Formula	Symmetry	Case	Theory	Remark	Result	measured
rhombohedral nickel carbide	R-3c	-1% uniaxial deformation along [11-20]	PBEsol+DMFT	-	maximum long-time d-shell magnetic moment in the paramagnetic phase 0.070 Bohr magnetons; maximum instantaneous local moment of a d shell 1.051 Bohr magnetons; m*/m_band 1.347	-
monoclinic Ir-Ag-Cu compound IrAgCu3	Cm	-	LDA	-	density of states within about 0.4 eV of the Fermi energy 0.513 states/eV per atom	-
Zn3InAlS6	R3m	on the lattice of Zn3GaAlS6	PET-OMAD-S+D3(BJ) (machine-learned potential)	without LO-TO splitting	maximum zone-center phonon frequency (no LO-TO splitting) 451 cm^-1	-
monoclinic Li2YAlSeS3	Pm	-	r2SCAN	-	D_calc 3.336 g/cm³; mean nearest-neighbour distance 2.549 Å; cell length a 6.570 Å; length of lattice vector b 3.748 Å; lattice parameter c 6.587 Å; lattice angle β of the conventional cell 110.6 degrees	-
orthorhombic Cs3AuI2 (cesium gold iodide)	Immm	-	PET-OMat-S (machine-learned potential)	-	mean atomic volume 57.8 Å³ per atom	-
trigonal HfSnPtS6 (hafnium tin platinum sulfide)	P3m1	-	rVV10	-	C13 17.90 GPa; C33 36.94 GPa; C44 11.81 GPa; Poisson's ratio (Hill) 0.249	-
tetragonal cadmium diarsenide	I4_122	-	PBEsol	-	G_H 20.26 GPa; Young's modulus E in the Hill approximation 52.89 GPa; C11 51.02 GPa; C12 38.88 GPa; C13 36.97 GPa; C33 91.68 GPa	-
cubic ordered Mg0.5Cd0.5Ag	Fm-3m	-	r2SCAN	-	D_calc 7.987 g/cm³; mean nearest-neighbour distance 2.876 Å; cell length a 6.643 Å; mean distance d_avg of the 8 nearest atoms from the Cd site 2.876 Å	a = 6.639 Å (diffraction)
TiO2-II	Pbcn	-	DD-RSH-CAM	-	theoretical minimum direct band gap 5.206 eV	TiO2 (anatase, I41/amd): smallest direct gap = 3.5 eV
orthorhombic Cu2ZnSiSe2Te2	Fmm2	-	LDA+U	-	theoretical minimum direct band gap 0.255 eV	-
rhombohedral V2CGe	R-3m	-	optB86b-vdW	-	density of states within about 0.2 eV of the Fermi energy 0.962 states/eV per atom; mean Fermi velocity ⟨v_F⟩ 3.190 10⁵ m/s	-
trigonal GaB2Sb3	P3m1	-	PET-OMAD-S (machine-learned potential)	-	mean atomic volume 20.9 Å³ per atom	-
trigonal RbSnInCl6 (rubidium tin indium chloride)	P312	-	PBEsol	-	mean atomic volume 33.3 Å³ per atom	-
tetragonal Ge2Sn	I-4m2	-	HSE06	-	theoretical band-gap energy 0.00 eV	-
trigonal CdAl2SnO6 (cadmium aluminum tin oxide)	P-3m1	-	SevenNet-0+D3(BJ) (machine-learned potential)	without LO-TO splitting	maximum zone-center phonon frequency (no LO-TO splitting) 863 cm^-1	-
Cs2KRbCa4Sb4	I4mm	-	SCAN	doubtful: it includes the strain energy of another functional's geometry	formation energy -0.92 eV per atom	-